DFT results

At the PBEsol level, a (100) film of Pt2HfScSr (slab thickness of about 9 Å) shows a lattice constant a of 4.545 Å, a lattice constant b of 11.02 Å, a mean distance to the nearest neighbour of 2.726 Å and a height between the outermost atoms of 6.871 Å.

According to r2SCAN, CuAgCdMg [F222] (remark: doubtful: the cell and its end members may not have kept one structure) has an energy of mixing from MgAg2Cu and MgCd2Cu in the I4/mmm structure of -23.94 meV/atom.

According to r2SCAN, a substitutional Au impurity at the Pd site in PdRhFe2 [P4/mmm] (on 1 of 8 sublattice sites) (remark: doubtful: it includes the strain energy of another functional's geometry) has a substitution energy of 0.41 eV.

According to r²SCAN+D3(BJ), PdPt5Se12 [C2/m] (remark: doubtful: the average over energy may be far from the value at the Fermi level itself, and can even change the other way) has a density of states within about 0.4 eV of the Fermi level of 0.190 states/eV per atom.

At the PBEsol level, a sheet of CrLiBr4 shows a largest spin moment on one atom of 2.855 μB.

At the PET-OMat-S (machine-learned potential) level, half-Heusler SnPtMn shows a volume of 20.0 Å³ per atom. As measured, it has a volume of 20.48 Å³/atom (diffraction).

According to HSE06, the (0 1 0) Cs2Sb surface [Pnma] (9.5 Å thick layer) (remark: doubtful: the gap is so narrow that the bands may be crossed or inverted) has a theoretical smallest direct gap of 0.159 eV.

According to LDA, a (100) film of SnAs (thickness ≈ 8 Å, Ga substituted for the outermost Sn) (remark: doubtful) has a density of states within about 0.2 eV of the Fermi level of 0.393 states/eV per atom.

According to MACE-MPA-0 (machine-learned potential), Zn6Cu5Pt [Immm] has an energy of formation of -0.18 eV per atom.

According to r2SCAN, the (0 0 1) AlAuMgCa surface [C2/m] (22.7 Å thick layer) has a theoretical band gap of 0.00 eV.

At the PBEsol level, a neutral Cu-on-Sn antisite defect in a sheet of SnCu2Br6 (relative to the pure elements, supercell of 36 atoms) shows a defect formation energy of 2.51 eV.

At the rVV10 level, a substitutional Sb impurity at the Sn site in ordered V3Sn0.5Ge0.5 [Pm-3] (on 1 of 4 sublattice sites) (remark: doubtful: it includes the strain energy of another functional's geometry) shows a substitution energy of -0.45 eV.

According to r2SCAN, the (11-20) Sc4GaC2Bi surface [P-6m2] (8.4 Å thick layer) has a density of states within about 0.2 eV of the Fermi level of 0.324 states/eV per atom.

According to PBEsol, a neutral Yb-on-Pt antisite defect in half-Heusler PtYbSb (supercell of 24 atoms) has a density of states within about 0.4 eV of the Fermi level of 5.291 states/eV per atom.

According to rVV10, a neutral H interstitial in VZr2S4Te2 [Cm] (supercell of 27 atoms) has a density of states within about 0.4 eV of the Fermi level of 0.383 states/eV per atom, a spin polarisation near the Fermi level of 55.59 %, a net spin moment of the cell of 4.632 μB and a largest spin moment on one atom of 1.442 μB.

According to PET-MAD-S 1.6 (machine-learned potential), Sc6Te2Se [C2/m] has a lowest optical phonon at the zone centre (negative if imaginary) of 68.80 cm⁻¹.

At the PBEsol+U level, a neutral Cu interstitial in MnKSbCl6 [P312] (supercell of 27 atoms) shows a net spin moment of the cell of 14 μB and a largest spin moment on one atom of 4.431 μB.

According to PBEsol, SrGeSe3 [C2/m] has a bulk modulus of 32 GPa.

According to PET-OMat-S (machine-learned potential), Al3Fe2Mn [P4/mmm] (remark: without LO-TO splitting) has a top optical phonon of 342 cm⁻¹.

At the r2SCAN level, GaAlFe2La4C2 [I4/mmm] shows a bulk modulus of 55 GPa.

At the r2SCAN level, CoAu5In4 [Cm] shows a density of states within about 0.2 eV of the Fermi level of 0.421 states/eV per atom.

At the r2SCAN level, Ir3Ru2NiBa3As6 [F222] shows a density of states within about 0.4 eV of the Fermi level of 0.538 states/eV per atom and an energy of mixing from BaRuIrAs2 and BaNiIrAs2 in the I-4m2 structure of 0.310 meV/atom.

According to r²SCAN+D3(BJ), the (11-20) surface of CsTiO6I [P312] (7.8 Å film) has an electron affinity of 5.29 eV.

According to HSE06+D3(BJ), a sheet of Mn2NbS6 [C2/m] (2-layer) (remark: doubtful: the cells may be in different spin or electronic states, so their differences needn't come from the stated change) has a density of states within about 0.2 eV of the Fermi level of 0.214 states/eV per atom and a spin polarisation near the Fermi level of 47.56 %.

At the LDA level, the (1 1 0) HgCu2GeS2Se2 surface [Fmm2] (11.2 Å thick layer) shows a work function of 5.48 eV.

According to PBEsol, a neutral Ni vacancy in InAu2Ni [P4/mmm] (supercell of 32 atoms) has a density of states within about 0.4 eV of the Fermi level of 0.453 states/eV per atom.

According to PBEsol+SOC, the (001) surface of UMn4P2 [P42/mnm] (3.6 Å film) (remark: doubtful) has a net moment of 0.51 μB per atom.

At the PBEsol level, Al3CuPd4 [P4/mmm] shows an elastic constant C44 of 93.59 GPa, a Poisson's ratio (Hill average) of 0.370, a longitudinal speed of sound in a polycrystal of 5.284 km/s, a transverse speed of sound in a polycrystal of 2.397 km/s and an elastic Debye temperature of 335.8 K.

According to r2SCAN, a substitutional Ta impurity at the Nb site in SnNb2Ti [P4_2/mmc] (on 1 of 16 sublattice sites) has a lattice constant a of 5.244 Å, a lattice constant c of 5.351 Å, a mean distance from the doped site to its 14 nearest neighbours of 3.066 Å and a change in volume per atom of -0.052 %.

At the r2SCAN level, the (1 1 0) Cu5Ta surface [P4/mmm] (7.7 Å thick layer) shows a work function of 4.53 eV.

At the HISS level, Na3SbO4 [P4_122] (remark: doubtful) shows a hole mass (harmonic mean over directions) of 7.731 m_e.

According to EV93, a sheet of MoTe2 [P-6m2] (1-layer-thick film) has an ionization potential of 4.46 eV. Experiment gives MoTe2 (P63/mmc) an ionisation energy of 4.9 eV ((0001) face, photoemission).